Simulation summary

Compound & Symmetry & System & Functional & Remark & Result & measured \\
\hline
AgAlS$_2$ & P3m1 & Bi on the S site (Bi$_{S}$) (4-fold site), 25% Bi & HSE06 hybrid DFT & - & theoretical occupied-unoccupied gap 0.000 eV & - \\
Ba$_2$Pt$_3$Ga & Pmm2 & Si on the Ga site (Si$_{Ga}$), 1 in 4 & BEEF-vdW & - & density of electronic states g(E) within roughly 0.4 eV on either side of the Fermi level 0.499 states/eV per atom & - \\
NbMo$_3$ & Fm-3m & Mn on the Mo site (Mn$_{Mo}$) (next to 8 Mo), 4.17% Mn & HSE06 hybrid DFT & - & density of electronic states g(E) within roughly 0.4 eV on either side of the Fermi level 0.443 states/eV per atom & - \\
Rh$_4$CoGa$_5$ & P4/mmm & - & r2SCAN meta-GGA & doubtful & average volume per atom 13.2 Å^3/atom & - \\
Heusler TiCu$_2$Al & - & Pt on the Al site (Pt$_{Al}$), 1 in 8 & HSE06 hybrid DFT & doubtful: it includes the strain energy of another functional's geometry & substitution energy E$_{sub}$ -0.51 eV & - \\
FeNi$_5$ & Cmmm & - & GGA-PBEsol & - & density of electronic states g(E) within roughly 0.2 eV on either side of the Fermi level 0.956 states/eV per atom; spin polarization around the Fermi energy -66.70 %; shear modulus (VRH average) 110.1 GPa; Young's modulus E in the Hill approximation 284.1 GPa; largest local spin magnetic moment μ$_{spin}$ 2.802 μ_B; Hill-averaged Poisson ratio 0.291 & - \\
TaSn$_3$S$_2$Se$_6$ & P3m1 & neutral S-on-Se antisite (S$_{Se}$) (site 5 of 6), 36-atom cell & rVV10 & - & density of electronic states g(E) within roughly 0.4 eV on either side of the Fermi level 0.263 states/eV per atom & - \\
Sc$_5$As$_4$Se & C2/m & Sb on the As site (Sb$_{As}$) (site 2 of 2), 1 in 12 & HSE06 hybrid DFT & - & density of electronic states g(E) within roughly 0.4 eV on either side of the Fermi level 0.182 states/eV per atom & - \\
WCu$_4$ & Pm & neutral Cu-on-W antisite (Cu$_{W}$) (14-fold site), 30-atom cell & GGA-PBEsol & - & density of electronic states g(E) within roughly 0.4 eV on either side of the Fermi level 0.547 states/eV per atom & - \\
Sc$_3$SiC & Pm-3m & Sn on the Si site (Sn$_{Si}$), 1 in 7 & r²SCAN+rVV10 & doubtful: it includes the strain energy of another functional's geometry & substitution energy E$_{sub}$ -0.61 eV & - \\
Cs2NaTiF6 & Fm-3m & (110) surface, 9.3 Å film & GGA-PBEsol & - & E$_{vac}$ − E$_{VBM}$ 2.12 eV & - \\
Sc$_2$Te$_3$(100) surface & Fddd & 6.1 Å film & HSEsol & doubtful: it includes the strain energy of another functional's geometry & E$_{surf}$ 0.75 J/m2 & - \\
Y$_5$Ir$_3$ & P6$_3$/mcm & - & BEEF-vdW & - & density of electronic states g(E) within roughly 0.4 eV on either side of the Fermi level 0.719 states/eV per atom & - \\
Nb$_4$Rh$_5$As$_5$ & C2 & Fe on the Rh site (Fe$_{Rh}$) (7-fold site), 1 in 10 & GGA-PBEsol & - & total spin magnetic moment of the cell 1 μ_B; largest local spin magnetic moment μ$_{spin}$ 0.898 μ_B & - \\
Ta$_5$WC$_6$(110) surface & C2/m & 8.9 Å film & r2SCAN meta-GGA & - & E$_{surf}$ 2.43 J/m2 & - \\
Sc$_7$NiBr$_{12}$ & R-3 & - & r²SCAN+rVV10 & - & largest local spin magnetic moment μ$_{spin}$ 0.543 μ_B & - \\
Hf$_2$ZrNi$_4$As$_4$ & I-42m & - & HSE06 hybrid DFT & - & ΔE$_f$ -0.85 eV per atom & - \\
Cs2RhF4Cl2 & I4/mmm & (100) surface, 6.9 Å film & r²SCAN+D3(BJ)-ATM & - & E$_{surf}$ 0.22 J/m2 & - \\
RuRh$_2$Al$_3$ & P4/mmm & - & WC & - & density of electronic states g(E) within roughly 0.4 eV on either side of the Fermi level 0.311 states/eV per atom & - \\
RhTeS$_2$(11-20) surface & R-3m & 7.1 Å film & r2SCAN meta-GGA & - & average nearest-neighbor distance ⟨d$_{NN}$⟩ 2.386 Å; slab thickness d between the centres of the outermost atoms 5.262 Å; shortest nearest-neighbor distance 2.229 Å & - \\
MoPd$_2$ & I4/mmm & Cu on the Pd site (Cu$_{Pd}$), 1 in 18 & HISS & - & density of electronic states g(E) within roughly 0.4 eV on either side of the Fermi level 0.539 states/eV per atom & - \\
Zr$_2$VCoCu$_2$ & C2/m & - & r2SCAN meta-GGA & - & density of electronic states g(E) within roughly 0.4 eV on either side of the Fermi level 0.997 states/eV per atom; shear modulus (VRH average) 62.29 GPa; Young's modulus E in the Hill approximation 164.9 GPa; Zr$_2$VCo$_3$–Zr$_2$VCu$_3$ mixing energy (R-3m endmembers as reference) 42.44 meV per atom; Hill-averaged Poisson ratio 0.324; polycrystalline P-wave velocity 5.539 km/s & - \\
Ba2MgS2I2 & I4/mmm & (100) surface, 7.4 Å film & PET-MAD-S 1.6 (machine-learned potential) & - & E$_{surf}$ 0.53 J/m2 & - \\
Cd$_2$GeSe$_4$(101) surface & I-42m & 21.0 Å film & SCAN+rVV10 & - & E$_{vac}$ − E$_{VBM}$ 6.11 eV & - \\
Cu4CoSn2S7 & C2 & - & PET-OMat-S+D3(BJ) (machine-learned potential) & not the ground state & Debye temperature (elastic) 289.3 K & - \\
Ti$_2$NbRh$_3$ & P4/mmm & neutral Rh vacancy (V$_{Rh}$) (14-fold site), 24-atom cell, from the pure elements & PET-OMat-S (machine-learned potential) & - & E$_{form}$ 2.42 eV & - \\
V$_4$GaC$_3$ & P6$_3$/mmc & S on the C site (S$_{C}$) (site 1 of 2), 16.7% S & GGA-PBEsol & - & density of electronic states g(E) within roughly 0.4 eV on either side of the Fermi level 0.567 states/eV per atom & - \\
KBS$_2$(10-11) surface & R-3c & 10.7 Å film & HSE06 hybrid DFT & - & average nearest-neighbor distance ⟨d$_{NN}$⟩ 2.128 Å; slab thickness d between the centres of the outermost atoms 10.42 Å; shortest nearest-neighbor distance 1.742 Å & - \\
β-As$_2$Te$_3$ & - & two-dimensional (2D) nanosheet, 1 layer & HSE06+D3 & - & theoretical lowest direct band-gap energy E$_{dir}$ 1.008 eV; directionally averaged hole effective mass (harmonic mean) 0.239 m₀ & bulk As2Te3 (C2/m): band gap 1.0 eV (298 K) \\
Co$_7$Ga & Fm-3m & Sn on the Ga site (Sn$_{Ga}$), 1 in 4 & r2SCAN meta-GGA & - & substitution energy E$_{sub}$ 1.20 eV & - \\
SrPdGa & P-62m & - & r2SCAN meta-GGA & - & density of electronic states g(E) within roughly 0.4 eV on either side of the Fermi level 0.491 states/eV per atom & - \\
Sr$_2$Ta$_2$O$_7$ & C2/m & - & r2SCAN meta-GGA & - & average volume per atom 17.9 Å^3/atom & Sr2Ta2O7 (Cmc21): volume 13.84 Å³/atom (diffraction) \\